Calculated properties

| Crystal | Space group | System | Method | Volume [Å³ per atom] | experiment |
|---|---|---|---|---|---|
| Mg4SnSiO8 | F-43m | -1.6% biaxial strain in the (001) plane | rigid-ion Morse (force field) | 11 | - |
| SnGe | Pmm2, no. 25 | -1% uniaxial deformation along [010] | SevenNet-l3i5 (machine-learned potential) | 29 | - |
| TiZr2HfSe8 | R3m, no. 160 | at 6 GPa | PBEsol | 19 | - |
| NiCo2Fe | P-6m2, no. 187 | - | PET-OMat-S (machine-learned potential) | 11 | - |
| A15 PtV3 | - | - | PBE | 14 | volume = 13.89 Å³/atom (diffraction) |
| CoRhNiAl3 | P3m1 | - | PBEsol | 12 | - |
| Au2Mn | I4/mmm, no. 139 | +1.6% (001) biaxial strain | PET-OMat-S (machine-learned potential) | 17 | - |
| SnSrO3 | Imma, no. 74 | -3% (001) biaxial strain | rigid-ion Morse (force field) | 13 | unstrained SnSrO3 (Pnma): volume = 13.07 Å³/atom (diffraction) |
| Ru | - | - | rSCAN | 13 | volume = 13.55 Å³/atom (diffraction) |
| Heusler InAg2La | - | +2.25% (110) biaxial strain | PBE | 24 | unstrained InAg2La (Fm-3m): volume = 22.90 Å³/atom (diffraction) |
| NbSiC2 | P-4m2, no. 115 | - | PBEsol | 12 | - |
| δ-WN | P-6m2, no. 187 | - | PBEsol | 10 | volume = 10.23 Å³/atom (diffraction) |